Computed values

According to SevenNet-l3i5+D3(BJ) (machine-learned potential), KGeF3 in P21/m, no. 11 has a lowest optical phonon at the zone centre (negative if imaginary) of 43.95 cm⁻¹.
At the DFT (PBEsol) level, Cd2SiGeP3As in P1, no. 1 (remark: doubtful) shows a mean electronic relative permittivity of 12.76 and a long-wavelength refractive index (mean over directions) of 3.571.
According to DFT (PBEsol), Sn2GeSi2 in C2/m, no. 12 has a lowest optical phonon at the zone centre (negative if imaginary) of 34.17 cm⁻¹.
According to hybrid DFT (HSE06), SrOsO3(0 0 1) surface in C2/m, no. 12 (16.4 Å thin film) has an ionization energy of 4.9 eV.
At the hybrid DFT (HSE06) level, a neutral Zn vacancy (site 4 of 4) in MgZn7O8 in C2, no. 5 (32-atom simulation cell) shows a calculated widest gap near the Fermi level of 2.044 eV, a calculated gap between filled and empty levels of 0.150 eV, a net spin moment of the cell of 2 μB and a largest spin moment on one atom of 0.474 μB.
At the r2SCAN+D3(BJ)-ATM level, CdZn2STe2(1 0 0) surface in I-4m2, no. 119 (6.3 Å thin film) shows an ionization energy of 5.3 eV.
According to DFT (r2SCAN), a Cd substitutional on Sb in Pt5SnSb in P4/mmm, no. 123 (1 of 4 replaced) has a substitution energy of 0.3 eV.
According to hybrid DFT (HSE06), CuBS2 in I-42d has a calculated widest gap near the Fermi level of 2.751 eV and a calculated gap between filled and empty levels of 2.751 eV. As measured, it has an optical gap of 3.61 eV (at an unstated temperature, by diffuse reflectance, on a powder).
At the DFT (PBEsol) level, PtPd4Cu4(0 0 1) surface in I4/mmm, no. 139 (7.4 Å thin film) (remark: doubtful) shows a density of states within about 0.2 eV of the Fermi level of 0.923 states/eV per atom.
According to DFT (PBEsol), FeCo3Ge(1 1 0) surface in Cmcm, no. 63 (7.6 Å thin film) has a surface energy of 2.3 J/m².
At the hybrid DFT (HSE06) level, a neutral S-on-Se antisite (site 1 of 3) in Cd2Hg2SSe3 in P3m1, no. 156 (32-atom cell, chemical potentials of the pure elements) (remark: doubtful: it includes the strain energy of another functional's geometry) shows a formation energy of 0.0 eV.
At the DFT (r2SCAN) level, In3AlN2As2 in Pm, no. 6 shows a lattice constant a of 6.314 Å, a lattice constant b of 3.786 Å, a lattice constant c of 7.525 Å, a density of 5.139 g/cm³, a mean distance to the nearest neighbour of 2.174 Å and a mean distance from As to its 4 nearest neighbours of 2.593 Å.
According to DFT (PBEsol), a neutral Hf vacancy in HfMnIr2Co2Al2 in P-4m2, no. 115 (32-atom cell, chemical potentials of the pure elements) has a formation energy of 4.3 eV.
At the DFT (PBEsol) level, a Cl substitutional on O (next to 2 In and 1 Ir) in IrInO4 in P21/c, no. 14 (1 of 16 replaced) shows a substitution energy of 1.9 eV.
According to DFT (r2SCAN), a Sn substitutional on As (site 2 of 2) in In4As3Sb in I-42m, no. 121 (1 of 12 replaced) (remark: doubtful) has a net spin moment of the cell of 0.288 μB and a largest spin moment on one atom of 0.060 μB.
According to HSEsol, the (100) surface of Mg3Hf2TiN6 in C2/m (19.8 Å film) has an electron affinity of 2.6 eV.
At the DFT-LDA level, a neutral Ca self-interstitial in Ca8BiSb5 in I-4, no. 82 (28-atom simulation cell) shows a density of states within about 0.4 eV of the Fermi level of 0.442 states/eV per atom.
According to hybrid DFT (HSE06), CrTiSiN in R3m, no. 160 has a density of states within about 0.2 eV of the Fermi level of 0.423 states/eV per atom, a spin polarisation near the Fermi level of 0.76 % and a largest spin moment on one atom of 2.304 μB.
At the DFT (PBEsol) level, Mg6Pd5Sn(0 1 0) surface in Immm, no. 71 (10.0 Å thin film) shows a density of states within about 0.2 eV of the Fermi level of 0.364 states/eV per atom.
At the hybrid DFT (HSE06) level, a neutral Ca vacancy in CaMg4Rh in Pmma, no. 51 (48-atom cell, chemical potentials of the pure elements) (remark: doubtful: it includes the strain energy of another functional's geometry) shows a formation energy of 2.2 eV.
According to BLYP, the (100) surface of Sr2CaAu2 in P4/mbm (12.1 Å film) has a density of states within about 0.2 eV of the Fermi level of 0.555 states/eV per atom.
According to TM, a Ni substitutional on Ag in α′-Ag3In in Pm-3m, no. 221 (8.33% Ni doping) has a density of states within about 0.4 eV of the Fermi level of 0.351 states/eV per atom.
At the HISS level, the (10-10) surface of ScAl5N6 in P31m (4.8 Å film) shows a calculated band gap of 4.1 eV.
At the hybrid DFT (HSE06) level, Y3ZnGa2(1 1 0) surface in P4/mmm, no. 123 (5.0 Å thin film) (remark: doubtful) shows a density of states within about 0.2 eV of the Fermi level of 0.734 states/eV per atom.
At the SCAN level, a sheet of InAlSe3 (remark: doubtful) shows an ionization energy of 6.5 eV.
According to DFT (r2SCAN), a B substitutional on O in La3GaO in Pm-3m, no. 221 (1 of 8 replaced) (remark: doubtful) has a substitution energy of 6.9 eV.
According to hybrid DFT (HSE06), PuSF in P4/nmm, no. 129 (remark: doubtful: the result may have an error that comes from the set-up or the analysis) has a largest spin moment on one atom of 4.656 μB.
At the DFT (r2SCAN) level, a neutral Se vacancy (site 3 of 3) in Cd5HgSSe5 in R3, no. 146 (24-atom cell, chemical potentials of the pure elements) shows a formation energy of 2.4 eV.
At the HSE12s level, the (110) surface of BaCaZn in P4/nmm (5.4 Å film) shows a work function of 2.6 eV.
At the SOGGA level, CoPd3Zn4 in P4/mmm, no. 123 shows a volume of 13 Å³ per atom.
At the hybrid DFT (HSE06) level, SnTe3 in P4/nmm, no. 129 shows a density of states within about 0.2 eV of the Fermi level of 0.390 states/eV per atom.
According to optB88-vdW, cubic TiAl3 has a density of states within about 0.4 eV of the Fermi level of 0.549 states/eV per atom.